DFT results

| Crystal | Space group | System | Method | Remark | Result | lab value |
|---|---|---|---|---|---|---|
| Au3Ag3In2 | P-6m2 | - | PET-OMat-S (machine-learned potential) | - | elastic constant C44 25.41 GPa | - |
| TiRuCN | R3m | - | PET-OMAD-S (machine-learned potential) | - | elastic constant C44 33.40 GPa; Poisson's ratio (Hill average) 0.362; longitudinal speed of sound in a polycrystal 6.997 km/s; transverse speed of sound in a polycrystal 3.249 km/s; elastic Debye temperature 509.2 K | - |
| Cs4HgCdTe2 | R-3m | - | PET-OMAD-S (machine-learned potential) | - | elastic constant C44 6.87 GPa; Poisson's ratio (Hill average) 0.253; longitudinal speed of sound in a polycrystal 2.116 km/s; transverse speed of sound in a polycrystal 1.217 km/s; elastic Debye temperature 115.4 K | - |
| SrMnSO2 | P4/mmm | - | PET-OMat-S (machine-learned potential) | not the ground state | elastic constant C44 18.69 GPa; Poisson's ratio (Hill average) 0.289; longitudinal speed of sound in a polycrystal 5.400 km/s; transverse speed of sound in a polycrystal 2.940 km/s; elastic Debye temperature 391.3 K | - |
| tetragonal La₂CoAlO₆ | P4/mmm, #123 | - | CHGNet 0.3.0 (machine-learned potential) | - | elastic constant C44 81.64 GPa; Poisson's ratio (Hill average) 0.291; longitudinal speed of sound in a polycrystal 5.926 km/s; transverse speed of sound in a polycrystal 3.219 km/s; elastic Debye temperature 476.6 K | - |
| SiGe | R-3m | - | MACE-MPA-0 (machine-learned potential) | - | elastic constant C44 41.06 GPa | - |
| wurtzite InSb | - | optimized starting from the Cmc2_1 phase | vdW-DF-C09 | doubtful | elastic constant C44 14.60 GPa; Poisson's ratio (Hill average) 0.322; Vickers hardness (empirical estimate) 2.558 GPa; longitudinal speed of sound in a polycrystal 3.405 km/s; transverse speed of sound in a polycrystal 1.745 km/s; elastic Debye temperature 177.4 K | InSb (F-43m): Poisson's ratio 0.298 (isotropic average of measured elastic constants), longitudinal speed of sound 3.59 km/s (293 K), transverse speed of sound 1.91 km/s (293 K); InSb (zinc blende, F-43m): microindentation hardness 225 kgf/mm² (20 g load, PMT-3 microhardness tester); InSb (zincblende, F-43m): Debye temperature 200 K (from elastic constants) |
| rhombohedral Ga₄BAs₂Sb₃ | R3m, #160 | - | PET-MAD-S 1.6 (machine-learned potential) | - | elastic constant C44 35.48 GPa | - |
| tetragonal ZnCuTe₂ | P4/mmm, #123 | - | MACE-MPA-0 (machine-learned potential) | - | elastic constant C44 16.76 GPa; highest zone-centre vibration of the computed cell 133.7 cm⁻¹; Poisson's ratio (Hill average) 0.322; longitudinal speed of sound in a polycrystal 3.424 km/s; transverse speed of sound in a polycrystal 1.755 km/s; elastic Debye temperature 208.2 K | - |
| NbW3TiN5 | P3m1 | - | MACE-MPA-0 (machine-learned potential) | - | elastic constant C44 140.1 GPa; Poisson's ratio (Hill average) 0.307; longitudinal speed of sound in a polycrystal 7.174 km/s; transverse speed of sound in a polycrystal 3.788 km/s; elastic Debye temperature 585.0 K | - |
| trigonal MgCd₂BeS₄ | P3m1, #156 | - | PET-OMat-S (machine-learned potential) | - | elastic constant C44 16.18 GPa; Poisson's ratio (Hill average) 0.377; longitudinal speed of sound in a polycrystal 4.669 km/s; transverse speed of sound in a polycrystal 2.076 km/s; elastic Debye temperature 247.3 K | - |
| InAlSe3 | R-3 | - | GGA-PBEsol | - | elastic constant C44 18.44 GPa; Poisson's ratio (Hill average) 0.342; longitudinal speed of sound in a polycrystal 4.359 km/s; transverse speed of sound in a polycrystal 2.137 km/s; elastic Debye temperature 252.0 K | - |